r2SCAN run on cuprite Cu2O, under an applied pressure of 8 GPa (remark: without LO-TO splitting) finished: highest zone-center phonon frequency = 707 cm⁻¹ [measured: Cu2O (Pn-3m) at ambient pressure: highest zone-centre phonon = 79 meV (Γ4- (Γ15-) mode)]
PBEsol run on CdP2 in Pna21 (remark: without LO-TO splitting) finished: highest zone-center phonon frequency = 460 cm⁻¹ [measured: CdP2 (P43212): highest zone-centre phonon = 465.7 cm⁻¹ (single crystal, infrared reflectance)]
HSE06 run on NiPtAs2 in P-3m1, trigonal (remark: without LO-TO splitting) finished: highest zone-center phonon frequency = 250 cm⁻¹
PET-OMat-S (machine-learned potential) run on HfTa2CN2 in Immm, orthorhombic (remark: without LO-TO splitting) finished: highest zone-center phonon frequency = 711 cm⁻¹
r2SCAN run on In3GaAsSb3 in Pm, on the lattice of In3GaPSb3 (remark: without LO-TO splitting) finished: highest zone-center phonon frequency = 216 cm⁻¹
MACE-MPA-0 (machine-learned potential) run on HfIr7 in Fm-3m, cubic (remark: without LO-TO splitting) finished: highest zone-center phonon frequency = 174 cm⁻¹
HSE06 run on Ca2Ni3Au in R-3m, rhombohedral (remark: without LO-TO splitting) finished: highest zone-center phonon frequency = 230 cm⁻¹
r²SCAN+D3(BJ) run on RbAgH2I4 in I222, orthorhombic (remark: without LO-TO splitting) finished: highest zone-center phonon frequency = 721 cm⁻¹
r2SCAN run on cubic BaZrO3 in Pm-3m, +2% uniaxial strain along [001] (remark: without LO-TO splitting) finished: highest zone-center phonon frequency = 499 cm⁻¹ [measured: unstrained BaZrO3 (cubic perovskite, Pm-3m): highest zone-centre phonon = 516 cm⁻¹ (single crystal, infrared reflectivity with Kramers-Kronig analysis)]
HSE06 run on MgRh2Al in P4/mmm, tetragonal (remark: without LO-TO splitting) finished: highest zone-center phonon frequency = 371 cm⁻¹
PET-OMAD-S (machine-learned potential) run on HfPtPd2 in P4/mmm (remark: without LO-TO splitting) finished: highest zone-center phonon frequency = 189 cm⁻¹
PBEsol run on Sc4InAl3N8 in R3m, rhombohedral (remark: without LO-TO splitting) finished: highest zone-center phonon frequency = 718 cm⁻¹